Simulation summary

cubic double perovskite Sr2AlTaO6, ε_[001] = +1.2%, uniaxial
functional: DFT-HSE06
calculated VBM–CBM gap: 5.21 eV

orthorhombic MgCN2 in Pnma, #62, under 6 GPa pressure
functional: revTPSS
calculated VBM–CBM gap: 4.57 eV

orthorhombic Ta2O5 in Pmmn, #59, ε_[010] = +3%, uniaxial
functional: GAM
calculated VBM–CBM gap: 2.91 eV
experiment: unstrained Ta2O5 (phase not stated): band gap = 4.2 eV (300 K)

orthorhombic ordered Ge0.5Si2.5C in Pmm2, #25, ε_[100] = +3.6%, uniaxial
functional: HISS
remark: doubtful
calculated VBM–CBM gap: 0.45 eV

rock-salt NbC in Fm-3m
functional: DFT-HSE06
calculated VBM–CBM gap: 0.00 eV
experiment: band gap = 0 eV (a metal, no gap)

rhombohedral BaNiSn2 in R-3m, #166
functional: DFT (LDA)
calculated VBM–CBM gap: 0.00 eV

rhombohedral ZnHfO3 in R3c, #161
functional: WC
calculated VBM–CBM gap: 3.50 eV

tetragonal AgGa3As2Se2 in P-4m2, #115
functional: PBEsol0
calculated VBM–CBM gap: 1.61 eV

RbKLi2Se2 in P4mm
functional: PBEsol+D3(BJ)
calculated VBM–CBM gap: 2.74 eV

triclinic Hf2NbV5S12 in P1, #1, +2.4% equibiaxial strain in (001)
functional: DD-r²SCANH+SOC
calculated VBM–CBM gap: 1.16 eV

HfNb2 in Cmcm, on the lattice of TiNb2
functional: DFT-HSE06
calculated VBM–CBM gap: 0.00 eV

cubic Ni2AuGa in Fm-3m, #225
functional: LDA (VWN)
calculated VBM–CBM gap: 0.00 eV